First-principles data

BaSi7P10 (space group P1, triclinic), biaxially strained by -1.6% in the (001) plane
functional: PBE0
calculated smallest valence-to-conduction band gap at the same k-point: 2.125 eV

PbO (space group P63mc)
functional: HSE06 hybrid DFT
calculated smallest valence-to-conduction band gap at the same k-point: 2.832 eV
measured: PbO (P4/nmm): smallest direct gap = 2.84 eV (300 K, optical absorption)

ordered KPt2Se0.5S2.5 (space group Cm, monoclinic)
functional: HSE06 hybrid DFT
calculated smallest valence-to-conduction band gap at the same k-point: 2.127 eV

ordered Zn0.4Cd0.6Se0.1S0.1Te0.8 (space group P1, triclinic), biaxially strained by +0.5% in the (001) plane
functional: sX-LDA
calculated smallest valence-to-conduction band gap at the same k-point: 1.319 eV

wurtzite-derived Mg2PN3
functional: PBE0
calculated smallest valence-to-conduction band gap at the same k-point: 6.582 eV

ramsdellite TiO2, uniaxially strained by -1.5% along [010]
functional: HSE06 hybrid DFT
calculated smallest valence-to-conduction band gap at the same k-point: 4.344 eV
harmonic mean of the directional hole effective masses: 1.597 mₑ
total energy per atom referenced to zero strain: 3.012 meV/atom
σ (uniaxial, tension positive): -5.707 GPa
measured: unstrained TiO2 (anatase, I41/amd): smallest direct gap = 3.5 eV, hole mass = 0.8 m_e (298 K)

C2H6N4Se2 (space group P21/c)
functional: HSE06+D3
calculated smallest valence-to-conduction band gap at the same k-point: 2.191 eV

Ga5AlP4Sb2 (space group P3m1)
functional: HSE06 hybrid DFT
calculated smallest valence-to-conduction band gap at the same k-point: 0.178 eV

Ga5AlP2As4 (space group Pmm2, orthorhombic), [010], [001] shear strain component = +1.8%
functional: LDA+SOC
calculated smallest valence-to-conduction band gap at the same k-point: 0.807 eV

Sr2BiSbO6 (space group R-3, rhombohedral), constrained to the Ca2BiSbO6 lattice
functional: HSE06 hybrid DFT
calculated smallest valence-to-conduction band gap at the same k-point: 4.245 eV
median optical transition energy: 9.541 eV

C6H8As2 (space group P2_1/c, monoclinic), at 8 GPa
functional: HISS+SOC
calculated smallest valence-to-conduction band gap at the same k-point: 1.731 eV
harmonic mean of the directional hole effective masses: 0.370 mₑ

Cu3AsS3Se (space group Cm, monoclinic)
functional: HSE12s
remark: doubtful
calculated smallest valence-to-conduction band gap at the same k-point: 0.818 eV

ordered In0.25Ga0.375Al0.375As (space group P3m1, trigonal), P3m1 ordered phase, 0% dissimilar pairs
functional: DFT (PBEsol)
calculated smallest valence-to-conduction band gap at the same k-point: 0.229 eV

PbI2, atomically thin sheet, in-plane εxx = εyy = -0.5%
functional: DFT (PBEsol)
calculated smallest valence-to-conduction band gap at the same k-point: 2.830 eV

BaP (space group P-6m2, hexagonal)
functional: r2SCAN+D3(BJ)
calculated smallest valence-to-conduction band gap at the same k-point: 0.779 eV

BeHg4S5 (space group P3m1, trigonal)
functional: HSE06 hybrid DFT
calculated smallest valence-to-conduction band gap at the same k-point: 0.665 eV